DFT results

compound  symmetry  system  theory  remark  result  experimental value
RbNa$_3$Pt$_2$C$_4$  C2, no. 5  -  r2SCAN+rVV10  -  formation enthalpy 0.0 eV per atom  -
WReIrB$_6$  Cm, no. 8  -  DFT (r2SCAN)  -  density 12.42 g/cm³; formation energy with respect to competing phases 72 meV atom⁻¹; cohesive energy 6.92 eV per atom; Fermi-level density of states 0.34 per eV per atom  -
GeF$_2$  P3$_1$21, no. 152  -  hybrid DFT (HSE06)  -  theoretical VBM–CBM gap 4.6 eV  -
Be$_2$NiFeO$_4$  P$\bar{3}$m1, no. 164  -  r2SCAN+U  the magnetic order is undecided  net magnetization 0.8 Bohr magnetons per atom  -
YMg$_3$N$_3$  R$\bar{3}$m, no. 166  -  DFT (r2SCAN)  -  net magnetization 0.0 Bohr magnetons per atom  -
Na5Mn4AlO10  C2/m  -  r2SCAN+U+rVV10  -  cell volume per atom 11 Å³/atom  -
SrI$_2$  P$\bar{3}$m1, no. 164  -  vdW-DF3-opt2  -  formation enthalpy -1.7 eV per atom  SrI2 (Pbca): formation enthalpy = -1.94 eV/atom (quoted from a thermochemical compilation)
NiCu$_6$Sn$_2$  P3m1, no. 156  -  DFT (r2SCAN)  -  net magnetization 0.0 Bohr magnetons per atom  -
Ba$_2$CoRuO$_6$  C2/m, no. 12  -  r2SCAN+U  -  maximum atomic magnetic moment μ$_{max}$ 2.87 μB; saturation magnetisation μ_0M_s 0.00 T; energy advantage of parallel spin alignment over the best alternative arrangement -87 meV per magnetic atom  -
K2CdTe2  Ibam  -  DFT (PBE)  -  theoretical direct band gap 1.79 eV  -
BaSb$_2$N$_4$  P2$_1$, no. 4  -  r2SCAN+rVV10  -  formation enthalpy 0.0 eV per atom  -
BaBe$_2$V$_2$O$_8$  P$\bar{1}$, no. 2  -  r2SCAN+rVV10  -  cell volume per atom 11 Å³/atom  -
PaRuAs2  P4/nmm  -  DFT (r2SCAN)  -  net magnetization 0.0 Bohr magnetons per atom  -
rhombohedral Ni$_3$Se$_2$  -  -  DFT (r2SCAN)  -  theoretical VBM–CBM gap 0.0 eV  -
AcFe$_2$P$_2$  I4/mmm, no. 139  -  r2SCAN+rVV10  -  maximum atomic magnetic moment μ$_{max}$ 2.37 μB; saturation magnetisation μ_0M_s 0.00 T; absolute value of the spin polarization at E$_F$ 0.0 %; energy advantage of parallel spin alignment over the best alternative arrangement -156 meV per magnetic atom  -
GdScBi  I4/mmm  -  DFT (r2SCAN)  -  density 8.18 g/cm³; formation energy with respect to competing phases -27 meV atom⁻¹; cohesive energy 4.23 eV per atom; Fermi-level density of states 0.42 per eV per atom  -
PtI$_3$Cl  P$\bar{1}$, no. 2  -  r2SCAN+rVV10  -  density 6.16 g/cm³; formation energy with respect to competing phases 24 meV atom⁻¹; cohesive energy 2.64 eV per atom  -
ZrCr2H2  I-4  -  DFT (PBE)  -  formation enthalpy -0.1 eV per atom  -
LaGa$_2$  P6/mmm, no. 191  -  DFT (r2SCAN)  -  net magnetization 0.0 Bohr magnetons per atom  -
Ti$_3$S$_2$Br$_6$  P$\bar{3}$m1, no. 164  double counting: following, kelvin: 600  PBEsol+DMFT at 600 K, paramagnetic  -  DMFT bandgap E$_g$ in the PM phase 0.0 eV; DMFT mass enhancement 1.7; coefficient of the T-linear electronic heat capacity per formula unit in DMFT 52.3 mJ/(mol K²); largest long-lived local moment along one axis in paramagnetic DMFT 0.5 μB; largest single-axis instantaneous local moment from dynamical mean-field theory 1.45 μB  -
AgHg$_2$AlSe$_4$  I$\bar{4}$2m, no. 121  -  r2SCAN+rVV10  -  incompressibility 56 GPa  -
CaTi2O4-type FeCr$_2$O$_4$  -  -  r2SCAN+U  -  density 5.55 g/cm³  FeCr2O4 (chromite, spinel, Fd-3m): density = 5.09 g/cm³ (298 K)
LiMnGeF$_7$  P$\bar{3}$, no. 147  -  r2SCAN+rVV10  -  formation enthalpy -2.9 eV per atom  -
Be3N2  R3m  -  hybrid DFT (HSE06)  -  theoretical direct band gap 5.13 eV  Be3N2 (Ia-3): band gap = 3.8 eV (film, ellipsometry)
Ti$_2$SbS  P6$_3$/mmc, no. 194  -  DFT (PBE)  -  incompressibility 113 GPa  -
BaHfF$_6$  R$\bar{3}$, no. 148  -  PBE0  -  theoretical VBM–CBM gap 10.3 eV  -
MgZrBr$_3$Cl$_3$  P$\bar{3}$1m, no. 162  -  DFT (PBE)  -  formation enthalpy -1.6 eV per atom  -
CoVO3  P-1  double counting: fixed, kelvin: 600  PBEsol+DMFT at 600 K with a fixed double counting  -  magnetic-ion share of the DMFT DOS at the gap edge where that share is smaller (0 if gapless or if a wide band sets the gap) 0.0 %  -
CoNi$_4$Sn  F$\bar{4}$3m, no. 216  -  DFT (r2SCAN)  -  maximum atomic magnetic moment μ$_{max}$ 1.85 μB; saturation magnetisation μ_0M_s 0.53 T; absolute value of the spin polarization at E$_F$ 53 %; energy advantage of parallel spin alignment over the best alternative arrangement 6.2 meV per magnetic atom  -
VI$_2$  Pbcn, no. 60  -  DFT (r2SCAN)  -  formation enthalpy -0.8 eV per atom  VI2 (P-3m1): formation enthalpy = -251.5 kJ/mol, or -0.8689 eV/atom (298 K)
BaGaSn$_2$  I4/mmm, no. 139  -  DFT (r2SCAN)  -  cell volume per atom 32 Å³/atom  -
CsAgCd$_2$F$_6$  Pmc2$_1$, no. 26  -  r2SCAN+rVV10  -  modulus of elasticity in shear 16 GPa; tensile modulus 45 GPa  -